Calculated properties

optB88-vdW run on monoclinic Zn₃CdS₃Se [Cm, #8] finished: calculated VBM–CBM gap = 1.3 eV
LDA run on SrCaRu2O6 [I-42m] finished: calculated VBM–CBM gap = 0.0 eV
PBEsol run on rhombohedral intermetallic Ba₃Sr₂Al₉ [R3m, #160] finished: calculated VBM–CBM gap = 0.0 eV
PBEsol run on rhombohedral scandium gallium nitride ScGaN₂(10-10) [R-3m, #166], t_film = 3.6 Å finished: calculated VBM–CBM gap = 1.0 eV
HSE06@PBE run on monoclinic SnPtS₂Se₂ [Pm, #6] finished: calculated VBM–CBM gap = 0.7 eV
PBE run on α-cristobalite SiO2 [P41212], (001) surface, 8.6 Å film finished: calculated VBM–CBM gap = 3.8 eV [measured: bulk SiO2 (phase not stated): band gap = 9.1 eV (298 K)]
PBE0@PBE run on Ga6SeS5 [Cm], sheet, 1 layer finished: calculated VBM–CBM gap = 3.9 eV
PBE run on rhombohedral InGaSbAs(11-20) [R3m, #160], t_film = 8.6 Å finished: calculated VBM–CBM gap = 0.9 eV
HSE06@PBE run on B1 caesium iodide(0 0 1), t_film = 7.6 Å finished: calculated VBM–CBM gap = 4.9 eV [measured: bulk CsI (Pm-3m): band gap = 6.4 eV (host lattice of activated phosphor)]
HSE06@PBE run on wurtzite cadmium monosulfide(11-20), t_film = 4.2 Å finished: calculated VBM–CBM gap = 3.2 eV [measured: bulk CdS (hexagonal, P63mc): band gap = 2.42 eV]
HSE06@PBE run on orthorhombic SnGeO₄(0 1 0) [Cmmm, #65], t_film = 13.3 Å finished: calculated VBM–CBM gap = 2.3 eV
optB88-vdW run on hexagonal hafnium zirconium nitride HfZrN₂(11-20) [P-6m2, #187], t_film = 4.7 Å finished: calculated VBM–CBM gap = 0.0 eV
PBEsol run on rhombohedral intermetallic MnCu(11-20) [R-3m, #166], t_film = 9.0 Å (remark: not the ground state) finished: calculated VBM–CBM gap = 0.0 eV
GLLB-SC run on Ge2SSe [Pm], sheet, 2 layers finished: calculated VBM–CBM gap = 2.1 eV [measured: bulk Ge2SSe (alloy, Pnma): band gap = 1.28 eV (optical absorption)]
LDA run on InSbSTe2 [R3m], sheet, 2 layers finished: calculated VBM–CBM gap = 0.4 eV
SCAN run on tetragonal rubidium sodium fluoride RbNaF₂ [P4/mmm, #123] finished: calculated VBM–CBM gap = 5.4 eV